rhombohedral lanthanum iridium telluride La<sub>2</sub>IrTe [R-3m, #166]
functional: v2-sregTM
D(E) averaged from about 0.2 eV below to about 0.2 eV above E<sub>F</sub>: 0.617 states/eV per atom
average Fermi velocity: 4.359 10⁵ m/s

triclinic ZnFeP<sub>2</sub>O<sub>7</sub> [P1, #1]
functional: PBEsol
largest atomic spin magnetic moment: 3.354 Bohr magnetons

hexagonal SrAu<sub>2</sub>Al<sub>3</sub> intermetallic [P6/mmm, #191]
functional: PBEsol
frequency of the lowest Γ-point optical mode (negative values denote imaginary frequencies): 82.81 cm^-1

orthorhombic indium gallium phosphide InGa<sub>2</sub>P<sub>3</sub> [Cmc2<sub>1</sub>, #36]
functional: HSE06
theoretical energy band gap: 2.04 eV

rhombohedral ordered Ti<sub>0.5</sub>Zr<sub>0.5</sub>C [R-3m, #166]
functional: PBEsol
volume per atom: 11.3 Å3/atom

Ga2Al3P4As [Imm2]
functional: r2SCAN+D4
remark: without LO-TO splitting
maximum zone-center phonon frequency (no LO-TO splitting): 472 cm^-1

Nb2B [R3m]
functional: HISS
volume per atom: 14.0 Å3/atom

orthorhombic K<sub>3</sub>F<sub>2</sub>Br [Immm, #71]
functional: r2SCAN
longest Br–X distance (X = first-shell neighbor): 3.474 Å

rhombohedral B<sub>2</sub>AsSb [R3m, #160]
functional: r2SCAN
remark: without LO-TO splitting
maximum zone-center phonon frequency (no LO-TO splitting): 676 cm^-1

orthorhombic titanium trisulfide [Cmcm, #63], (010) plane strained biaxially by +0.75%
functional: LDA
frequency of the lowest Γ-point optical mode (negative values denote imaginary frequencies): 61.22 cm^-1

monoclinic barium calcium tin telluride Ba<sub>2</sub>CaSnTe<sub>4</sub> [P2/m, #10]
functional: ωB97X
theoretical lowest direct bandgap: 6.291 eV

hexagonal Ti<sub>2</sub>Al intermetallic [P6<sub>3</sub>/mmc, #194]
functional: AM05
heat of formation: -0.32 eV/atom

cubic silver cobalt phosphide AgCoP [F-43m, #216], cell parameters taken from RhCoP
functional: HSE12s
D(E) averaged from about 0.2 eV below to about 0.2 eV above E<sub>F</sub>: 0.266 states/eV per atom
spin polarisation near the Fermi level: 4.61 %
largest atomic spin magnetic moment: 1.769 Bohr magnetons

CsLaTe2 [R3m], +2.4% uniaxial strain along [11-20], other dimensions held
functional: PBEsol
theoretical lowest direct bandgap: 2.047 eV

rhombohedral indium gallium aluminum arsenide InGa<sub>2</sub>AlAs<sub>4</sub> [R3m, #160]
functional: PBEsol
remark: without LO-TO splitting
maximum zone-center phonon frequency (no LO-TO splitting): 360 cm^-1

hexagonal indium gallium sulfide InGaS<sub>3</sub> [P6<sub>3</sub>/mmc, #194]
functional: vdW-DF3-opt2
remark: without LO-TO splitting
maximum zone-center phonon frequency (no LO-TO splitting): 361 cm^-1

trigonal In<sub>2</sub>SnSTe<sub>2</sub> [P3m1, #156]
functional: HSE06
volume per atom: 29.3 Å3/atom

alpha-cristobalite SiO2 [P41212], +2% biaxial strain in the (100) plane
functional: r2SCANh
theoretical lowest direct bandgap: 7.049 eV
experiment: unstrained SiO2 (P42/mnm): optical gap 8.75 eV (single crystal, 290 K, optical absorption threshold)

tetragonal Ni<sub>4</sub>CuAl<sub>3</sub> intermetallic [P4/mmm, #123]
functional: PBEsol
second-order elastic constant C<sub>33</sub>: 208.9 GPa
second-order elastic constant C<sub>44</sub>: 132.2 GPa
Poisson's ratio (Hill): 0.332

rhombohedral NbZrCN [R3m, #160]
functional: PET-OMat-S (machine-learned potential)
remark: without LO-TO splitting
maximum zone-center phonon frequency (no LO-TO splitting): 602 cm^-1

KLi2As [R3m]
functional: r2SCAN
volume per atom: 25.3 Å3/atom

trigonal Sr<sub>2</sub>SeH<sub>2</sub> [P-3m1, #164]
functional: r2SCAN+D4
heat of formation: -1.33 eV/atom

bismuthinite (bismuth sulfide), uniaxial [001] strain of -2.4%, laterally clamped
functional: r2SCAN+D3(BJ)
ΔE vs. the undeformed cell: 3.241 meV per atom
uniaxial stress (tension positive): -1.787 GPa

TaMoAu2 [Cmmm]
functional: PET-OMAD-S (machine-learned potential)
volume per atom: 16.3 Å3/atom

tetragonal ScZr<sub>2</sub>Al intermetallic [P4/mmm, #123]
functional: LDA (VWN)
D(E) averaged from about 0.2 eV below to about 0.2 eV above E<sub>F</sub>: 1.269 states/eV per atom
average Fermi velocity: 2.262 10⁵ m/s

L12 CrPt<sub>3</sub>, (001) plane strained biaxially by +0.75%
functional: PBEsol
volume per atom: 14.5 Å3/atom
experiment: unstrained CrPt3 (Pm-3m): volume 14.52 Å³/atom (diffraction)

orthorhombic W<sub>3</sub>VCN [Imm2, #44], (010) plane strained biaxially by +1.5%
functional: HSE06
volume per atom: 11.9 Å3/atom

tetragonal La<sub>4</sub>GeP [P4/mmm, #123]
functional: MS-PBEl
D(E) averaged from about 0.2 eV below to about 0.2 eV above E<sub>F</sub>: 0.755 states/eV per atom

tetragonal SrNi<sub>2</sub>In<sub>2</sub> intermetallic [I4/mmm, #139]
functional: r2SCAN+rVV10
volume per atom: 20.5 Å3/atom

orthorhombic MgScNO [Pmma, #51]
functional: HSE06
bulk modulus B: 149 GPa

zinc-blende gallium nitride [F-43m, #216], biaxially strained by +3% in the (110) plane, cell otherwise fixed
functional: RS-DDH
theoretical energy band gap: 2.42 eV
experiment: unstrained GaN (zincblende, F-43m): band gap 3.3 eV (0 K, direct)

PtAu3Al8 [Pm-3m]
functional: PET-MAD-S 1.6 (machine-learned potential)
polycrystalline shear wave velocity: 2.231 km/s
Debye temperature from elastic constants: 284.6 K